At the GGA-PBE level, SnNa2Br3I3 (space group Fmm2) shows a density of 3.138 g/cm³, a mean distance to the nearest neighbour of 2.801 Å, a lattice constant a of 10.85 Å, a lattice constant b of 12.02 Å, a lattice constant c of 12.74 Å and a mean distance from the Na site to its 12 nearest neighbours of 4.132 Å.
At the LDA level, CoCd2MgO4 (space group P3m1) (remark: not the ground state) shows a density of states within about 0.2 eV of the Fermi level of 0.476 states/eV per atom, a spin polarisation near the Fermi level of -83.41 % and a largest spin moment on one atom of 2.523 μB.
According to PBE+D3, ZnSnO2 (space group P4mm) has a theoretical smallest direct gap of 1.114 eV.
According to SevenNet-0 (machine-learned potential), Nb4SiCN2 (space group C2/m) (remark: without LO-TO splitting) has a top optical phonon of 576 cm⁻¹.
At the GLLB-SC level, GeSiN2O (space group Cm) (-0.5% biaxial strain in the (001) plane) shows a mean electron mass of 0.46 electron masses.
At the mBJ level, ScLaCdO4 (space group I4mm) shows a hole mass (harmonic mean over directions) of 1.104 m_e.
According to GGA-PBE, In3Ga3As5Sb (space group Cm) (+2.25% uniaxial strain along [010]) has a longest distance from Sb to its first shell of neighbours of 2.813 Å and a mean transverse strain of -0.563 %.
According to r²SCAN, YCoNb2O8 (space group P2/c) has a largest spin moment on one atom of 3.050 μB.
At the MACE-MPA-0 (machine-learned potential) level, TiVO3 (space group Pm-3m) (pressurized to 4 GPa) (remark: without LO-TO splitting) shows a top optical phonon of 595 cm⁻¹.
According to r²SCAN, W (wolfram) (space group Im-3m) (+1.5% biaxial strain parallel to (110)) has a density of states within about 0.2 eV of the Fermi level of 0.391 states/eV per atom and a mean Fermi velocity of 8.300 10⁵ m/s.
According to PET-OMat-S (machine-learned potential), BiAgPI (space group R3m) has an energy of formation of -0.07 eV per atom.
At the r²SCAN level, Ni3Zr3Sb4 (space group I-43d) (pressurized to 2.5 GPa) shows a volume of 18.4 Å³ per atom. In experiments on Ni3Zr3Sb4 (I-43d) at ambient pressure, the volume is 18.60 Å³/atom (295 K, diffraction).
At the optB88-vdW level, SnSrLi2S4 (space group I-42m) (pressurized to 1 GPa) shows a mean electron mass of 0.70 electron masses.
At the SevenNet-0 (machine-learned potential) level, ScYN2 (space group P4/mmm) (+2% uniaxial strain parallel to [110]) (remark: without LO-TO splitting) shows a top optical phonon of 504 cm⁻¹.
According to r²SCAN+rVV10, Ag7In3 (space group P3m1) (-2.25% biaxial strain in the (0001) plane, other dimensions held) has a density of states within about 0.2 eV of the Fermi level of 0.305 states/eV per atom.
At the HSE06@PBE level, a sheet of BiSbSe3 shows an electron affinity of 4.68 eV.
According to GGA-PBE, TiNbVN3 (space group Imm2) (+3% uniaxial strain along [100]) has a lattice constant a of 3.095 Å, a lattice constant b of 4.275 Å, a lattice constant c of 8.987 Å, a density of 6.529 g/cm³, a mean distance to the nearest neighbour of 2.116 Å and a shortest distance from Nb to its first shell of neighbours of 2.138 Å.
At the GGA-PBEsol level, C49 TiSi2 (space group Cmcm) (+1.5% uniaxial strain along [010]) shows a lattice constant a of 3.507 Å, a lattice constant b of 13.55 Å, a lattice constant c of 3.550 Å, a density of 4.097 g/cm³, a mean distance to the nearest neighbour of 2.485 Å and a shortest distance from Si to its first shell of neighbours of 2.393 Å. Experimentally, TiSi2 (Cmcm) has a = 3.55, b = 13.49, c = 3.55 Å (film, X-ray diffraction, on the paper's own axes). Experimentally, unstrained TiSi2 (C49, Cmcm) has a density of 3.85 g/cm³ (X-ray).
At the PBE+D3(BJ) level, ZrVS2Se2 (space group Pm) shows a shortest distance from Se to its first shell of neighbours of 2.533 Å and a longest distance from Se to its first shell of neighbours of 2.670 Å.
According to rev-vdW-DF2, Re2SeTe3 (space group P3m1) (on the lattice of W2SeTe3) has a net moment of 0.07 μB per atom.
According to r²SCAN, NiCo3Si8 (space group C2/m) has a density of states within about 0.4 eV of the Fermi level of 0.248 states/eV per atom.
At the SevenNet-l3i5 (machine-learned potential) level, AlMoWTa (space group F-43m) shows a volume of 16.0 Å³ per atom.
According to MACE-MPA-0 (machine-learned potential), orthorhombic nickel monogermanide (uniaxial [100] strain of +2.4%, laterally clamped) has an energy relative to the unstrained cell of 4.656 meV/atom and a uniaxial stress, positive in tension of 4.405 GPa.
At the GGA-PBEsol level, NiMnNa2O4 (space group I-4m2) shows an energy of formation of -1.36 eV per atom.